First-principles data

DFT (r2SCAN) run on rhombohedral BaPdMnGa in #160 finished: volume = 25.0 Å³ per atom
DFT (r2SCAN) run on ScBiS3 in P-1 finished: electron effective mass = 1.33 electron masses
HSE06+D3(BJ) run on NbMo2Se4Te2 in P3m1 finished: density of states within about 0.2 eV of the Fermi level = 0.104 states/eV per atom, spin polarisation near the Fermi level = -17.17 %, largest spin moment on one atom = 0.386 μB
MS-B86bl run on tetragonal Hf2NbSb in #123 finished: formation energy = -0.38 eV per atom
HISS run on Zn3FeS4 in I-42m finished: magnetic moment = 0.50 μB per atom
hybrid DFT (HSE06) run on monoclinic TlSbP2S6 in #4 finished: lattice constant a = 6.681 Å, lattice constant b = 8.023 Å, lattice constant c = 9.812 Å, density = 3.668 g/cm³, mean distance to the nearest neighbour = 2.189 Å, β of the conventional cell = 92.07 °; vs experiment: a = 6.596, b = 7.588, c = 9.669 Å (293 K, powder X-ray diffraction, on the paper's own axes)
rev-vdW-DF2 run on trigonal Sn3Si5C8 in #156, at 1 GPa finished: density of states within about 0.4 eV of the Fermi level = 0.187 states/eV per atom
hybrid DFT (HSE06) run on ZnSnHg4S2Se4 in Cm finished: formation energy = -0.34 eV per atom